Simulation summary

Q: What does PBEsol give for Al3Ag [Pm-3m, #221]?
A: The mean atomic volume is 16.4 Å³/atom.

Experimentally, KTaO3 (Pm-3m) has a volume of 12.69 Å³/atom (298 K, diffraction).
Task: estimate the r2SCAN result for KTaO3 [P4mm].
Answer: mean atomic volume 12.7 Å³/atom

Task: estimate the EAM (force field) result for NiAl4 [R-3m, #166] (remark: doubtful: it relaxed to a cell whose proportions differ from the given one's by over 8%).
Answer: mean atomic volume 15.6 Å³/atom

In experiments on CaF2 (Fm-3m), the volume is 13.50 Å³/atom (100 K, diffraction).
Task: estimate the SevenNet-0+D3(BJ) (machine-learned potential) result for cotunnite-type CaF2.
Answer: mean atomic volume 12.5 Å³/atom

Experiment gives InSb (F-43m) a volume of 33.98 Å³/atom (diffraction).
Task: estimate the LDA result for zinc-blende InSb.
Answer: mean atomic volume 33.2 Å³/atom

Task: estimate the SevenNet-0+D3(BJ) (machine-learned potential) result for YSc3In4Al4N12 [P3m1, #156].
Answer: mean atomic volume 11.1 Å³/atom

Q: What does PBE give for Nb2CTe [Imm2, #44]?
A: The mean atomic volume is 16.5 Å³/atom.

Q: What does bond-order (force field) give for Cd2TeSe [P-4m2]?
A: The mean atomic volume is 30.6 Å³/atom.

Q: What does LDA give for zinc-blende GaSb [F-43m]?
A: The mean atomic volume is 27.8 Å³/atom.

Task: estimate the PBEsol result for Sc4AlInN6 [Pm].
Answer: mean atomic volume 10.9 Å³/atom

Task: estimate the PET-OMat-S (machine-learned potential) result for YMnAl [P4/nmm, #129].
Answer: mean atomic volume 20.5 Å³/atom

Q: What does SevenNet-0 (machine-learned potential) give for Sc2Se2Te [I-4m2, #119]?
A: The mean atomic volume is 29.2 Å³/atom.

Experiment gives GaAs (F-43m) a volume of 22.59 Å³/atom (diffraction).
Task: estimate the GFN1-xTB (tight binding) result for rock-salt GaAs [Fm-3m, #225].
Answer: mean atomic volume 19.6 Å³/atom

Task: estimate the PBEsol result for ZrV2W3Si3 [Amm2].
Answer: mean atomic volume 14.8 Å³/atom

Q: What does PET-OMat-S (machine-learned potential) give for Ga6PN2As3 [P31m]?
A: The mean atomic volume is 18.7 Å³/atom.

Task: estimate the PBEsol result for Hf2ZrTiO8 [C222].
Answer: mean atomic volume 13.3 Å³/atom

Q: What does PBE give for B3P2N [Cmc2_1, #36]?
A: The mean atomic volume is 9.6 Å³/atom.

Q: What does PBE give for Ga2PAs [P3m1, #156]?
A: The mean atomic volume is 22.2 Å³/atom.

Task: estimate the PBEsol result for ZrNbC2 [R-3m, #166].
Answer: mean atomic volume 11.8 Å³/atom

Task: estimate the PET-OMAD-S (machine-learned potential) result for Ti6BGa2 [P-62m, #189].
Answer: mean atomic volume 14.9 Å³/atom

Task: estimate the PBE+D3(BJ) result for SnPt2SSe5 [Cm].
Answer: mean atomic volume 21.3 Å³/atom

Task: estimate the PBEsol result for Ag2Nb2N3F3 [C2, #5].
Answer: mean atomic volume 12.7 Å³/atom

Task: estimate the PBE+D3(BJ) result for CsSrCl3 [Cmcm, #63].
Answer: mean atomic volume 34.2 Å³/atom

Experiment gives VSi2 (P6422) a volume of 12.82 Å³/atom (diffraction).
Task: estimate the MACE-MPA-0 (machine-learned potential) result for hexagonal VSi2.
Answer: mean atomic volume 12.6 Å³/atom